[GGA-PBEsol] Ti4MnSe8 in F-43m: volume = 21.4 Å³ per atom
[PET-OMat-S (machine-learned potential)] MoFeRhNi in I-4m2: volume = 13.0 Å³ per atom
[HSE] Zn6ZrHf3Sc2 in I4mm: volume = 18.3 Å³ per atom
[GGA-PBEsol] GaAl3P2As2 in Amm2: volume = 21.6 Å³ per atom
[r²SCAN+SOC] HgTlCl in P4/nmm: volume = 29.7 Å³ per atom
[r²SCAN] Rh3In in Pmmn: volume = 15.1 Å³ per atom
[GGA-PBEsol] PdCoZr4 in P4/mcc: volume = 18.6 Å³ per atom
[CHGNet 0.3.0 (machine-learned potential)] WSiO4 in I-4m2: volume = 11.7 Å³ per atom
[GGA-PBEsol] SnCdRbCsTe4 in I222: volume = 36.5 Å³ per atom
[HSE] Ni8B3C in P422: volume = 8.5 Å³ per atom
[PET-OMAD-S+D3(BJ) (machine-learned potential)] CdI2 (cadmium iodide) in C2/m: volume = 32.3 Å³ per atom; vs experiment: CdI2 (P3m1): volume = 35.47 Å³/atom (diffraction)
[GGA-PBEsol] Pd4WHf3Si4 in Pm: volume = 15.3 Å³ per atom
[SevenNet-l3i5 (machine-learned potential)] LaSrF5 in P4/mmm: volume = 14.9 Å³ per atom
[PET-OMAD-S (machine-learned potential)] HfPdAgAl in F-43m: volume = 16.6 Å³ per atom
[MACE-MPA-0 (machine-learned potential)] Co2FeSi2 in Pmma: volume = 11.8 Å³ per atom
[WC] PdPbBa2O4 in I4/mmm: volume = 17.3 Å³ per atom